{"compound": "rhombohedral Ge1 Mg1 Te2", "space_group": "R-3m", "method": "optB88-vdW", "volume [Å³ per atom]": 28.0}
{"compound": "tetragonal Nb1 Ti1 Zn2", "space_group": "P4/mmm", "system": "+2% uniaxial strain along [100]", "method": "OFR2", "volume [Å³ per atom]": 15.3}
{"compound": "orthorhombic Cd1 Cu1 O4 V1", "space_group": "Cmcm", "experiment": "volume = 12.72 Å³/atom (diffraction)", "method": "r²SCAN-L", "volume [Å³ per atom]": 12.7}
{"compound": "orthorhombic Ag1 Ba1 La1 S3", "space_group": "Cmcm", "method": "HSE06", "volume [Å³ per atom]": 26.4}
{"compound": "hexagonal Cs1 Rb1 Sc2 Se4", "space_group": "P-6m2", "method": "r2SCAN", "volume [Å³ per atom]": 28.4}
{"compound": "rhombohedral Hg1 Pb4 S1 Te4", "space_group": "R-3m", "method": "r2SCAN", "volume [Å³ per atom]": 31.8}
{"compound": "Co7Cu", "space_group": "Fm-3m", "method": "PET-OMat-S (machine-learned potential)", "volume [Å³ per atom]": 11.0}
{"compound": "hexagonal Pt5 W1", "space_group": "P-62m", "system": "at 6 GPa", "method": "LDA", "volume [Å³ per atom]": 14.5}
{"compound": "tetragonal Au1 Bi1 O4", "space_group": "I-4", "method": "r2SCAN", "volume [Å³ per atom]": 16.0}
{"compound": "tetragonal Au1 Ga2 V1", "space_group": "P4/mmm", "method": "HSE06", "volume [Å³ per atom]": 15.2}
{"compound": "tetragonal Co1 Fe1 Ge2 Sc1", "space_group": "I-4m2", "system": "-0.75% biaxial strain in the (001) plane", "method": "PBEsol", "volume [Å³ per atom]": 14.3}
{"compound": "MgCdTe2", "space_group": "Pmn21", "method": "rSCAN", "volume [Å³ per atom]": 34.5}